Compound & Symmetry & Case & lab value & Theory & Remark & Result \\
\hline
trigonal Pd$_2$AuCuSn$_4$ & P312, no. 149 & - & - & r2SCAN+SOC & - & atomic volume 20 Å³/atom \\
monoclinic C$_6$H$_6$IP & P2$_1$/m, no. 11 & uniaxial strain ∥ [010]: -0.8% & - & rVV10 & - & CBM effective mass 1.18 m_e \\
elpasolite Cs$_2$KGaF$_6$ & - & uniaxial strain ∥ [001]: +1% & - & PET-OMat-S+D3(BJ) (machine-learned potential) & - & strain energy 0.334 meV per atom; longitudinal stress in uniaxial tension (+) or compression (−) 0.560 GPa \\
orthorhombic In$_3$AlP$_2$Sb$_2$ & Amm2, no. 38 & uniaxial strain ∥ [100]: +2% & - & PBE0 & - & calculated smallest direct gap 1.205 eV \\
tetragonal ZnCdTeSe & P4/mmm, no. 123 & - & - & PET-OMat-S (machine-learned potential) & - & E$_f$ -0.3 eV atom⁻¹ \\
cubic RhCoAl$_2$ & Fm$\bar{3}$m, no. 225 & - & - & MACE-MPA-0 (machine-learned potential) & - & v$_L$ (polycrystal) 6.828 km s⁻¹; transverse sound velocity v$_t$ of the polycrystalline aggregate 3.818 km s⁻¹; Debye characteristic temperature from elastic data 542.7 K \\
orthorhombic ordered Zr$_{0.5}$Ti$_{2.5}$S$_4$ & Cmmm, no. 65 & uniaxial strain ∥ [001]: +1.5% & - & r²SCAN & - & calculated E$_{gap}$ 0.0 eV \\
NpSO$_5$ & - & 2D slab, +2.4% equibiaxial in-plane strain & - & SevenNet-0+D3(BJ) (machine-learned potential) & - & strain energy 2.939 meV per atom; mean normal membrane stress (tension positive) 0.652 N/m \\
triclinic C$_{14}$H$_{12}$N$_2$S$_4$ & P$\bar{1}$, no. 2 & - & - & r2SCAN+D3(BJ) & doubtful & CBM effective mass 2.04 m_e \\
BaSrCuAsO & P-1 & - & - & HSE & - & E$_f$ -1.5 eV atom⁻¹ \\
monoclinic In$_5$AlP$_6$ & Pm, no. 6 & (010) biaxial strain, ε = +2.25% & - & PBE0-1/3 & - & calculated smallest direct gap 2.503 eV \\
tetragonal Mn$_2$IrCo$_2$PdGa$_2$ & P$\bar{4}$m2, no. 115 & at 8 GPa & - & PBEsol+DMFT & - & largest paramagnetic-state d-shell local moment at long times 3.597 Bohr magnetons; largest equal-time local magnetic moment of any d shell 3.750 Bohr magnetons \\
monoclinic Zr$_4$PbSiN$_2$ & P2/m, no. 10 & - & - & GGA-PBEsol & - & minimum optical phonon frequency ω$_{min}$ at the Γ point (imaginary modes negative) -57.33 cm-1 \\
cubic SO$_2$ (sulfur dioxide) & Fm$\bar{3}$m, no. 225 & - & - & vdW-DF2 & - & E − E(Aea2) 1330 meV per atom \\
L10 VIr & - & - & - & GGA-PBEsol & - & elastic constant C$_{13}$ 235.1 GPa; elastic constant C$_{33}$ 441.6 GPa; elastic constant C$_{44}$ 165.8 GPa; Poisson's ratio (Hill) 0.307; v$_L$ (polycrystal) 5.664 km s⁻¹; transverse sound velocity v$_t$ of the polycrystalline aggregate 2.991 km s⁻¹ \\
Mg2SiS4 & P-3m1 & - & - & HSE & - & calculated smallest direct gap 3.364 eV; hole effective mass (harmonic mean over directions) 3.208 m_e \\
monoclinic CdSnSTe & P2/m, no. 10 & - & - & GGA-PBEsol & - & N(E) within ~0.2 eV of E$_F$ 0.197 states/eV per atom \\
monoclinic Mn$_2$FePtNi$_8$ & Cm, no. 8 & (100) biaxial strain, ε = -1.6% & - & PBEsol+DMFT & - & largest paramagnetic-state d-shell local moment at long times 3.417 Bohr magnetons; largest equal-time local magnetic moment of any d shell 3.602 Bohr magnetons \\
TiW5Al2 & P-4m2 & - & - & EAM (force field) & - & elastic constant C$_{44}$ 79.06 GPa; Poisson's ratio (Hill) 0.323; v$_L$ (polycrystal) 5.583 km s⁻¹; transverse sound velocity v$_t$ of the polycrystalline aggregate 2.852 km s⁻¹; Debye characteristic temperature from elastic data 370.1 K \\
AgCuHgGeS4 & I-4 & - & - & HSE & - & calculated smallest direct gap 1.158 eV \\
trigonal VSn$_2$PtTe$_8$ & P$\bar{3}$m1, no. 164 & - & - & TM & - & N(E) within ~0.4 eV of E$_F$ 0.562 states/eV per atom; spin polarization near E$_F$ 34.78 %; highest spin magnetic moment among all atomic sites 1.795 Bohr magnetons \\
Ba2MgB2O6 & R-3m & - & volume 12.38 Å³/atom (diffraction) & MACE-MPA-0+D3(BJ) (machine-learned potential) & - & atomic volume 13 Å³/atom \\
Fr3CuAg2Bi2 & C2/m & - & - & GGA-PBEsol & - & calculated E$_{gap}$ 0.9 eV \\
triclinic C$_9$H$_5$F$_3$MoO$_3$ & P1, no. 1 & - & - & HSE06+D3(BJ) & - & calculated smallest direct gap 4.199 eV \\